Relaxed structures from a DFT study of Mg on La's site in La2O3 (Ia-3)

They can include metastable forms and reference structures, such as a clean host or a free molecule. Learned potentials proposed many of the starting structures, and made any amorphous part.

A periodic cell (La31MgO48, charge +2, net moment 1 μB), relaxed in DD-RSH-CAM with forces of up to 0.14 eV/Å left:
80
Lattice="0 0 -11.3787 0 11.3787 0 11.3787 0 0" pbc="T T T"
La 2.835 3.185 -11.371
La 8.505 8.202 -11.373
La 3.064 8.717 -11.345
O 1.083 10.473 -10.717
O 4.136 1.461 -10.198
O 7.283 4.2 -10.216
O 1.568 7.275 -10.194
O 10.325 1.559 -10.037
O 9.614 9.71 -10.008
O 1.187 4.155 -9.928
O 6.816 7.245 -9.921
O 4.442 9.763 -9.874
O 7.174 1.153 -9.83
O 4.238 4.533 -9.807
O 9.92 6.775 -9.777
La 5.723 2.862 -8.893
La 11.219 8.419 -8.872
La 8.912 11.348 -8.584
La 2.517 5.703 -8.531
La 8.186 5.655 -8.527
La 3.315 0.093 -8.439
La 0.018 2.814 -8.244
La 5.716 8.512 -8.165
O 1.499 1.082 -7.324
O 9.926 4.486 -7.3
O 7.174 10.218 -7.252
O 4.541 1.545 -7.167
O 6.852 4.094 -7.155
O 4.218 6.871 -7.242
O 1.145 7.259 -7.155
O 10.282 9.787 -7.127
O 9.869 1.448 -6.861
O 1.602 4.197 -6.884
O 7.275 7.148 -6.851
O 4.117 9.937 -6.814
La 0.007 -0.001 -5.685
La 2.861 2.534 -5.697
La 8.552 3.153 -5.712
La 0.013 5.641 -5.735
La 5.697 5.678 -5.687
La 2.847 8.191 -5.664
La 8.533 8.886 -5.711
La 5.749 11.358 -5.656
O 7.302 1.44 -4.501
O 4.117 4.205 -4.536
O 9.836 7.165 -4.532
O 10.2 4.114 -4.256
O 1.594 9.917 -4.284
O 1.214 1.615 -4.246
O 4.512 7.256 -4.224
O 6.869 9.79 -4.217
O 4.221 1.163 -4.072
O 7.167 4.515 -4.116
O 1.452 6.829 -4.129
O 9.921 10.19 -4.124
La 11.283 8.431 -3.278
La 5.729 2.848 -3.181
La 2.558 0.14 -2.852
La 3.192 5.651 -2.868
La 8.851 5.672 -2.861
La 8.243 11.367 -2.815
La 11.372 2.894 -2.548
La 5.709 8.52 -2.542
O 9.958 1.193 -1.572
O 1.47 4.538 -1.59
O 7.145 6.842 -1.625
O 4.12 10.162 -1.554
O 6.859 1.555 -1.455
O 4.52 4.079 -1.479
O 10.262 7.313 -1.467
O 9.8 4.253 -1.187
O 7.231 9.909 -1.167
O 1.483 1.497 -1.13
O 4.134 7.122 -1.148
O 0.928 10.123 -0.575
Mg 11.274 0.719 -0.179
La 5.716 0.021 -0.005
La 8.548 2.5 -0.012
La 5.734 5.635 -0.019
La 0.003 5.676 -0.029

A periodic cell (La31MgO48, charge +1), relaxed in DD-RSH-CAM:
80
Lattice="0 0 -11.3787 0 11.3787 0 11.3787 0 0" pbc="T T T"
La 8.602 2.453 -11.375
La 2.831 3.186 -11.366
La 2.966 8.811 -11.365
O 1.134 10.366 -10.623
O 4.154 1.469 -10.205
O 7.292 4.204 -10.224
O 1.583 7.22 -10.212
O 10.358 1.502 -10.02
O 9.515 9.7 -9.99
O 1.177 4.145 -9.917
O 6.81 7.238 -9.921
O 4.457 9.789 -9.879
O 7.182 1.154 -9.821
O 4.24 4.536 -9.797
O 9.935 6.807 -9.793
La 11.265 8.522 -8.976
La 5.733 2.866 -8.9
La 8.905 11.352 -8.566
La 3.29 0.088 -8.479
La 2.5 5.717 -8.53
La 8.199 5.666 -8.541
La 0.024 2.8 -8.24
La 5.704 8.519 -8.178
O 1.5 1.091 -7.304
O 9.924 4.489 -7.299
O 4.53 1.546 -7.174
O 6.858 4.104 -7.16
O 4.219 6.875 -7.245
O 1.145 7.278 -7.166
O 7.155 10.22 -7.241
O 10.293 9.798 -7.142
O 1.591 4.202 -6.865
O 7.275 7.148 -6.854
O 9.872 1.456 -6.837
O 4.103 9.936 -6.829
La 2.853 2.521 -5.68
La 8.552 3.159 -5.707
La 0.008 5.665 -5.735
La 5.692 5.68 -5.692
La 2.825 8.199 -5.67
La 8.542 8.884 -5.721
La 0.017 11.365 -5.677
La 5.724 11.357 -5.649
O 7.292 1.44 -4.501
O 4.122 4.204 -4.536
O 9.83 7.172 -4.514
O 1.585 9.908 -4.285
O 1.202 1.598 -4.231
O 10.2 4.114 -4.249
O 4.507 7.258 -4.237
O 6.872 9.786 -4.228
O 4.206 1.16 -4.059
O 7.157 4.508 -4.117
O 1.439 6.842 -4.119
O 9.919 10.181 -4.127
La 5.716 2.838 -3.173
La 11.286 8.453 -3.228
La 3.183 5.663 -2.86
La 8.857 5.658 -2.85
La 2.522 0.109 -2.79
La 8.249 11.357 -2.811
La 0 2.862 -2.513
La 5.694 8.52 -2.539
O 9.992 1.139 -1.551
O 1.469 4.54 -1.581
O 7.126 6.828 -1.626
O 4.174 10.188 -1.57
O 6.889 1.551 -1.456
O 4.518 4.084 -1.476
O 10.227 7.262 -1.479
O 9.803 4.218 -1.178
O 4.108 7.141 -1.175
O 7.237 9.902 -1.179
O 1.512 1.522 -1.131
O 0.984 10.056 -0.677
Mg 11.376 0.524 -0.156
La 5.724 0.01 -0.009
La 0.004 5.677 -0.017
La 5.705 5.652 -0.02
La 8.493 8.187 -0.003

A periodic cell (La31MgO48, charge +3), relaxed in HSE06 with forces of up to 0.43 eV/Å left:
80
Lattice="0 0 -11.3787 0 11.3787 0 11.3787 0 0" pbc="T T T"
La 5.703 0.008 -11.371
La 2.846 3.165 -11.359
La 5.711 5.647 -11.361
O 0.3 10.18 -10.738
O 10.299 9.904 -10.53
O 4.149 1.452 -10.183
O 7.29 4.214 -10.208
O 1.611 7.229 -10.143
O 10.326 1.533 -10.032
O 1.194 4.14 -9.911
O 6.853 7.29 -9.926
O 4.346 9.756 -9.875
O 7.214 1.118 -9.805
O 4.259 4.519 -9.779
O 9.91 6.865 -9.761
La 5.747 2.85 -8.875
La 11.356 8.303 -8.768
La 8.967 0.045 -8.552
La 2.576 5.666 -8.502
La 8.191 5.673 -8.509
La 3.303 0.097 -8.416
La 0.035 2.837 -8.248
La 5.694 8.52 -8.172
O 1.478 1.078 -7.317
O 9.943 4.51 -7.291
O 10.265 9.795 -7.255
O 7.203 10.237 -7.298
O 4.55 1.55 -7.155
O 4.229 6.878 -7.22
O 6.861 4.102 -7.146
O 1.175 7.247 -7.11
O 9.804 1.427 -6.911
O 1.609 4.189 -6.863
O 7.272 7.166 -6.848
O 4.126 9.94 -6.799
La 2.871 2.532 -5.677
La 8.536 3.16 -5.701
La 0.027 5.634 -5.678
La 5.704 5.686 -5.674
La 8.54 8.887 -5.721
La 0.031 11.365 -5.668
La 5.759 11.366 -5.651
La 2.868 8.209 -5.614
O 7.308 1.446 -4.493
O 4.114 4.21 -4.521
O 9.848 7.182 -4.522
O 1.583 9.926 -4.309
O 1.192 1.595 -4.248
O 10.2 4.107 -4.245
O 4.529 7.266 -4.192
O 6.877 9.781 -4.214
O 4.219 1.158 -4.058
O 7.163 4.513 -4.106
O 1.458 6.854 -4.074
O 9.929 10.195 -4.147
La 5.721 2.842 -3.155
La 11.289 8.468 -3.208
La 8.864 5.663 -2.869
La 2.548 0.131 -2.828
La 3.189 5.652 -2.844
La 8.248 11.371 -2.814
La -0.001 2.894 -2.548
La 5.701 8.539 -2.531
O 9.935 1.22 -1.615
O 1.473 4.538 -1.564
O 7.178 6.868 -1.571
O 4.136 10.168 -1.559
O 4.532 4.093 -1.45
O 10.216 7.234 -1.477
O 6.848 1.539 -1.436
O 9.815 4.243 -1.167
O 1.498 1.478 -1.109
O 4.112 7.153 -1.13
O 7.28 9.897 -1.105
O 0.684 9.937 -0.712
Mg 11.257 0.663 -0.253
La 8.503 8.126 -0.082
La 8.551 2.506 -0.012
La 0.015 5.652 -0.02
La 2.97 8.744 -0.01

A periodic cell (La31MgO48, net moment 1 μB), relaxed in HSE06 with forces of up to 0.11 eV/Å left:
80
Lattice="0 0 -11.3787 0 11.3787 0 11.3787 0 0" pbc="T T T"
La 8.614 2.441 -11.363
La 2.822 3.173 -11.365
La 8.508 8.193 -11.375
O 4.144 1.468 -10.218
O 7.293 4.207 -10.221
O 1.573 7.215 -10.211
O 1.244 10.467 -10.213
O 9.584 9.757 -10.066
O 10.347 1.504 -9.985
O 1.167 4.141 -9.908
O 6.816 7.25 -9.915
O 4.465 9.806 -9.899
O 7.182 1.152 -9.806
O 4.229 4.531 -9.787
O 9.93 6.82 -9.787
La 11.298 8.561 -8.964
La 5.717 2.85 -8.889
La 8.912 11.352 -8.57
La 3.216 0.06 -8.541
La 2.497 5.715 -8.527
La 8.198 5.678 -8.535
La 0.017 2.807 -8.232
La 5.691 8.536 -8.19
O 1.482 1.111 -7.287
O 9.92 4.507 -7.289
O 4.218 6.868 -7.26
O 7.154 10.216 -7.254
O 4.516 1.547 -7.185
O 6.853 4.097 -7.158
O 1.143 7.296 -7.163
O 10.276 9.795 -7.145
O 4.082 9.932 -6.859
O 9.845 1.464 -6.847
O 1.595 4.218 -6.847
O 7.274 7.151 -6.849
La 2.852 2.503 -5.68
La 8.552 3.166 -5.698
La 5.686 5.683 -5.693
La 11.375 5.694 -5.702
La 2.822 8.21 -5.674
La 8.551 8.872 -5.698
La 0.013 11.369 -5.674
La 5.704 11.361 -5.67
O 7.293 1.445 -4.514
O 4.113 4.207 -4.534
O 9.807 7.165 -4.506
O 1.587 9.916 -4.415
O 1.177 1.592 -4.212
O 10.214 4.107 -4.23
O 4.515 7.264 -4.235
O 6.867 9.782 -4.225
O 4.224 1.163 -4.084
O 7.157 4.517 -4.117
O 1.45 6.861 -4.091
O 9.927 10.203 -4.109
La 5.712 2.832 -3.173
La 11.351 8.539 -3.137
La 3.174 5.67 -2.853
La 2.477 0.05 -2.771
La 8.868 5.674 -2.847
La 8.25 11.364 -2.809
La 11.368 2.825 -2.482
La 5.684 8.528 -2.528
O 1.465 4.523 -1.581
O 7.122 6.828 -1.614
O 4.213 10.219 -1.582
O 9.993 1.085 -1.519
O 6.89 1.559 -1.458
O 4.518 4.081 -1.466
O 10.214 7.252 -1.462
O 1.084 9.888 -1.293
O 9.806 4.206 -1.157
O 4.085 7.147 -1.177
O 7.251 9.902 -1.175
O 1.517 1.491 -1.095
Mg 0.06 0.359 -0.115
La 0.004 5.687 -0.006
La 5.692 5.662 -0.007
La 2.869 8.867 -0.035
La 5.716 11.377 -0.005

A periodic cell (La31MgO48, charge -1), relaxed in HSE06 with forces of up to 0.11 eV/Å left:
80
Lattice="0 0 -11.3787 0 11.3787 0 11.3787 0 0" pbc="T T T"
La 5.708 0 -11.369
La 2.833 3.174 -11.354
La 8.543 8.214 -11.374
Mg 0.308 0.312 -11.069
O 4.141 1.478 -10.202
O 7.292 4.217 -10.22
O 1.583 7.208 -10.21
O 9.667 9.807 -10.099
O 10.418 1.48 -9.989
O 1.175 4.141 -9.901
O 6.84 7.263 -9.92
O 4.515 9.821 -9.893
O 1.39 10.42 -9.9
O 7.208 1.17 -9.795
O 4.231 4.533 -9.79
O 9.934 6.835 -9.798
La 5.718 2.851 -8.876
La 11.363 8.616 -8.937
La 8.918 11.359 -8.565
La 3.174 0.023 -8.545
La 2.501 5.719 -8.528
La 8.209 5.691 -8.546
La 0.022 2.832 -8.205
La 5.694 8.545 -8.204
O 9.917 4.517 -7.281
O 4.229 6.859 -7.266
O 7.16 10.223 -7.273
O 1.479 1.177 -7.238
O 1.159 7.292 -7.162
O 4.532 1.589 -7.147
O 6.858 4.113 -7.15
O 10.254 9.809 -7.135
O 9.821 1.487 -6.863
O 7.271 7.156 -6.857
O 4.098 9.917 -6.861
O 1.588 4.232 -6.847
La -0.001 0.01 -5.671
La 2.851 2.503 -5.66
La 8.544 3.175 -5.685
La 5.695 5.695 -5.685
La 11.371 5.7 -5.699
La 2.832 8.21 -5.689
La 8.537 8.873 -5.695
La 5.68 11.372 -5.678
O 7.263 1.46 -4.538
O 4.114 4.23 -4.52
O 9.773 7.138 -4.54
O 1.58 9.935 -4.545
O 1.17 1.584 -4.171
O 10.223 4.104 -4.219
O 4.522 7.271 -4.224
O 6.839 9.774 -4.241
O 4.215 1.159 -4.086
O 7.155 4.522 -4.107
O 1.46 6.841 -4.116
O 9.907 10.218 -4.119
La 5.691 2.832 -3.17
La 0.004 8.544 -3.165
La 8.213 0.005 -2.835
La 3.176 5.693 -2.834
La 8.875 5.683 -2.841
La 2.439 11.363 -2.763
La 11.36 2.812 -2.461
La 5.683 8.539 -2.505
O 9.808 1.277 -1.709
O 1.486 4.515 -1.557
O 7.138 6.839 -1.605
O 1.279 9.666 -1.573
O 4.244 10.256 -1.569
O 4.517 4.097 -1.462
O 10.217 7.26 -1.471
O 6.834 1.582 -1.443
O 4.106 7.16 -1.156
O 7.259 9.908 -1.161
O 9.809 4.242 -1.125
O 1.48 1.391 -0.959
La 8.615 2.441 -0.016
La 0.008 5.708 -0.001
La 5.699 5.679 -0.008
La 2.812 8.917 -0.021

A periodic cell (La31MgO48, charge +3), relaxed in DD-RSH-CAM with forces of up to 0.15 eV/Å left:
80
Lattice="0 0 -11.3787 0 11.3787 0 11.3787 0 0" pbc="T T T"
La 5.706 0.01 -11.362
La 2.836 3.16 -11.352
La 5.706 5.643 -11.36
O 0.388 10.171 -10.878
O 10.403 9.9 -10.633
O 4.16 1.46 -10.171
O 7.283 4.219 -10.202
O 1.612 7.231 -10.136
O 10.313 1.53 -10.019
O 1.189 4.144 -9.907
O 6.849 7.282 -9.926
O 4.345 9.762 -9.865
O 7.211 1.131 -9.798
O 4.251 4.52 -9.781
O 9.91 6.891 -9.757
La 5.745 2.864 -8.872
La 11.356 8.312 -8.788
La 8.957 0.071 -8.525
La 2.57 5.668 -8.496
La 8.19 5.68 -8.509
La 3.33 0.107 -8.399
La 0.039 2.847 -8.234
La 5.696 8.526 -8.163
O 1.491 1.088 -7.309
O 9.94 4.51 -7.289
O 10.253 9.803 -7.279
O 7.198 10.246 -7.276
O 4.228 6.879 -7.219
O 4.551 1.559 -7.137
O 6.864 4.116 -7.143
O 1.155 7.249 -7.128
O 9.803 1.433 -6.906
O 1.607 4.192 -6.862
O 7.263 7.165 -6.849
O 4.138 9.942 -6.789
La 2.866 2.537 -5.657
La 8.533 3.172 -5.693
La 0.021 5.633 -5.682
La 5.696 5.686 -5.667
La 8.528 8.888 -5.723
La 0.038 11.367 -5.669
La 2.861 8.199 -5.624
La 5.755 11.368 -5.629
O 7.306 1.447 -4.48
O 4.106 4.215 -4.507
O 9.841 7.176 -4.526
O 1.573 9.924 -4.316
O 1.189 1.587 -4.237
O 10.201 4.109 -4.239
O 4.517 7.265 -4.194
O 6.88 9.787 -4.207
O 9.925 10.195 -4.164
O 7.157 4.509 -4.105
O 1.452 6.852 -4.087
O 4.201 1.16 -4.044
La 5.711 2.841 -3.157
La 11.28 8.462 -3.215
La 8.867 5.654 -2.869
La 2.529 0.113 -2.817
La 3.189 5.66 -2.838
La 8.251 11.373 -2.806
La 11.367 2.886 -2.537
La 5.697 8.536 -2.537
O 9.934 1.22 -1.583
O 1.465 4.53 -1.558
O 7.18 6.871 -1.567
O 4.147 10.165 -1.554
O 10.201 7.219 -1.483
O 6.845 1.538 -1.431
O 4.519 4.092 -1.445
O 9.817 4.24 -1.16
O 1.469 1.458 -1.09
O 4.123 7.153 -1.127
O 7.279 9.893 -1.109
O 0.767 9.84 -0.821
Mg 11.232 0.688 -0.217
La 8.496 8.116 -0.092
La 8.538 2.505 -0.008
La 0.012 5.653 -0.023
La 2.995 8.735 -0.006

A periodic cell (La31MgO48, net moment 1 μB), relaxed in DD-RSH-CAM with forces of up to 0.16 eV/Å left:
80
Lattice="0 0 -11.3787 0 11.3787 0 11.3787 0 0" pbc="T T T"
La 8.624 2.434 -11.364
La 2.828 3.176 -11.368
La 8.496 8.174 -11.375
O 4.158 1.474 -10.216
O 7.281 4.203 -10.217
O 1.547 7.265 -10.211
O 1.14 10.618 -10.072
O 10.326 1.506 -9.991
O 9.527 9.682 -9.993
O 1.179 4.156 -9.915
O 6.808 7.237 -9.918
O 4.421 9.805 -9.913
O 7.183 1.148 -9.812
O 4.229 4.533 -9.792
O 9.922 6.775 -9.785
La 5.726 2.851 -8.898
La 11.246 8.497 -8.91
La 8.907 11.345 -8.57
La 3.26 0.074 -8.5
La 2.494 5.717 -8.531
La 8.186 5.664 -8.532
La 0.019 2.802 -8.234
La 5.693 8.53 -8.189
O 1.489 1.117 -7.291
O 9.919 4.504 -7.28
O 4.217 6.869 -7.261
O 4.534 1.556 -7.17
O 6.855 4.097 -7.155
O 1.134 7.269 -7.159
O 7.153 10.212 -7.246
O 10.27 9.791 -7.123
O 9.852 1.467 -6.854
O 1.595 4.22 -6.861
O 7.264 7.152 -6.853
O 4.112 9.926 -6.85
La 2.858 2.509 -5.673
La 8.558 3.166 -5.698
La 5.69 5.681 -5.691
La 11.373 5.684 -5.689
La 2.826 8.201 -5.675
La 8.552 8.871 -5.686
La 0.013 11.371 -5.679
La 5.719 11.364 -5.657
O 7.305 1.444 -4.503
O 4.115 4.215 -4.53
O 9.803 7.155 -4.509
O 1.59 9.918 -4.475
O 1.189 1.595 -4.216
O 10.209 4.105 -4.226
O 4.52 7.263 -4.232
O 6.874 9.786 -4.213
O 4.242 1.179 -4.097
O 7.155 4.514 -4.122
O 1.463 6.861 -4.096
O 9.929 10.202 -4.107
La 5.715 2.83 -3.174
La 0.002 8.569 -3.128
La 3.177 5.674 -2.857
La 8.872 5.677 -2.854
La 2.459 0.016 -2.784
La 8.251 11.359 -2.809
La 0 2.835 -2.491
La 5.69 8.529 -2.524
O 1.469 4.526 -1.583
O 7.107 6.821 -1.616
O 4.226 10.216 -1.584
O 10.016 1.087 -1.526
O 6.899 1.548 -1.458
O 4.518 4.094 -1.466
O 10.211 7.252 -1.461
O 1.136 9.902 -1.388
O 9.814 4.205 -1.165
O 4.059 7.177 -1.165
O 7.255 9.893 -1.169
O 1.527 1.491 -1.107
Mg 0.102 0.36 -0.214
La 2.851 8.87 -0.086
La 5.69 5.66 -0.001
La 11.375 5.686 -0.017
La 5.716 11.374 -0.008

A periodic cell (La31MgO48, charge -1), relaxed in DD-RSH-CAM with forces of up to 0.12 eV/Å left:
80
Lattice="0 0 -11.3787 0 11.3787 0 11.3787 0 0" pbc="T T T"
La 5.709 0.004 -11.374
La 2.83 3.181 -11.353
La 0.007 5.711 -11.377
La 8.541 8.204 -11.374
Mg 0.322 0.329 -11.054
O 4.141 1.479 -10.2
O 7.283 4.223 -10.213
O 1.576 7.215 -10.207
O 9.658 9.791 -10.082
O 10.419 1.471 -9.987
O 1.179 4.144 -9.899
O 6.841 7.263 -9.918
O 4.513 9.831 -9.891
O 1.388 10.422 -9.911
O 7.214 1.17 -9.802
O 4.227 4.525 -9.79
O 9.93 6.836 -9.802
La 5.722 2.85 -8.889
La 11.36 8.623 -8.948
La 3.178 0.027 -8.55
La 8.924 11.356 -8.573
La 2.494 5.724 -8.529
La 8.202 5.691 -8.545
La 0.028 2.828 -8.199
La 5.693 8.547 -8.197
O 9.92 4.516 -7.28
O 4.228 6.86 -7.263
O 7.159 10.219 -7.269
O 1.479 1.178 -7.234
O 4.525 1.588 -7.153
O 6.859 4.115 -7.154
O 1.162 7.279 -7.157
O 10.254 9.815 -7.136
O 9.829 1.488 -6.865
O 1.588 4.228 -6.853
O 7.268 7.158 -6.856
O 4.1 9.919 -6.862
La 0.002 0.003 -5.671
La 5.682 0 -5.684
La 2.851 2.491 -5.656
La 8.545 3.186 -5.687
La 5.695 5.692 -5.684
La 11.375 5.694 -5.695
La 2.83 8.201 -5.691
La 8.539 8.886 -5.695
O 7.266 1.461 -4.536
O 4.113 4.228 -4.518
O 9.777 7.136 -4.541
O 1.578 9.931 -4.543
O 1.169 1.574 -4.164
O 10.216 4.107 -4.218
O 4.522 7.268 -4.223
O 6.838 9.779 -4.242
O 4.222 1.164 -4.098
O 7.157 4.521 -4.109
O 1.461 6.841 -4.117
O 9.909 10.217 -4.118
La 5.688 2.832 -3.179
La 0.006 8.54 -3.176
La 8.206 0.003 -2.835
La 3.181 5.696 -2.83
La 8.884 5.684 -2.841
La 2.434 11.36 -2.756
La 11.357 2.806 -2.454
La 5.684 8.538 -2.496
O 9.795 1.293 -1.715
O 1.487 4.512 -1.55
O 7.136 6.837 -1.6
O 1.298 9.658 -1.591
O 4.245 10.255 -1.563
O 6.838 1.578 -1.451
O 4.517 4.1 -1.462
O 10.216 7.26 -1.471
O 4.11 7.162 -1.16
O 7.258 9.907 -1.162
O 9.815 4.243 -1.123
O 1.469 1.391 -0.959
La 8.62 2.43 -0.018
La 5.692 5.681 -0.002
La 2.805 8.925 -0.021

A periodic cell (La31MgO48, atomic moments summing to 0.9 μB), relaxed in r2SCAN:
80
Lattice="0 0 -11.3787 0 11.3787 0 11.3787 0 0" pbc="T T T"
La 8.611 2.477 -11.31
La 2.813 3.178 -11.334
Mg 11.278 0.084 -11.081
O 4.099 1.478 -10.256
O 9.857 9.992 -10.303
O 7.303 4.217 -10.222
O 1.575 7.179 -10.232
O 10.306 1.513 -9.903
O 1.157 4.14 -9.918
O 6.86 7.29 -9.936
O 4.533 9.842 -9.916
O 1.391 10.367 -9.889
O 7.169 1.174 -9.783
O 4.195 4.509 -9.827
O 9.924 6.889 -9.817
La 5.695 2.849 -8.866
La 0.018 8.623 -8.941
La 3.136 0.016 -8.573
La 8.9 11.362 -8.563
La 2.498 5.717 -8.533
La 8.212 5.712 -8.548
La 0.017 2.822 -8.215
La 5.68 8.552 -8.22
O 9.916 4.518 -7.304
O 4.226 6.851 -7.287
O 7.147 10.216 -7.275
O 1.47 1.168 -7.236
O 4.531 1.597 -7.151
O 6.844 4.115 -7.169
O 1.156 7.299 -7.173
O 10.224 9.799 -7.173
O 9.797 1.461 -6.86
O 7.268 7.156 -6.86
O 4.085 9.923 -6.868
O 1.598 4.233 -6.848
La 11.377 0.002 -5.694
La 2.849 2.506 -5.659
La 8.526 3.167 -5.713
La 5.685 5.689 -5.696
La 11.37 5.696 -5.718
La 2.837 8.208 -5.7
La 8.533 8.865 -5.708
La 5.674 11.376 -5.683
O 9.76 7.126 -4.552
O 7.295 1.443 -4.514
O 4.117 4.221 -4.512
O 1.593 9.934 -4.547
O 1.154 1.586 -4.166
O 10.204 4.084 -4.234
O 4.528 7.28 -4.23
O 6.88 9.813 -4.201
O 4.217 1.148 -4.071
O 7.14 4.513 -4.114
O 1.458 6.821 -4.123
O 9.92 10.218 -4.127
La 5.707 2.822 -3.158
La 0 8.517 -3.174
La 8.842 5.684 -2.856
La 3.178 5.688 -2.846
La 2.411 11.327 -2.79
La 8.251 11.34 -2.838
La 11.349 2.867 -2.51
La 5.672 8.546 -2.508
O 1.465 4.469 -1.591
O 7.143 6.86 -1.602
O 1.277 9.62 -1.592
O 4.229 10.276 -1.581
O 6.982 1.59 -1.457
O 10.203 7.242 -1.478
O 10.134 1 -1.443
O 4.509 4.069 -1.446
O 9.791 4.196 -1.164
O 4.111 7.149 -1.162
O 7.263 9.925 -1.175
O 1.207 1.304 -0.928
La 5.704 0.011 -0.006
La 5.7 5.695 -0.019
La 11.372 5.714 -0.002
La 8.568 8.252 -0.017
La 2.804 8.916 -0.022
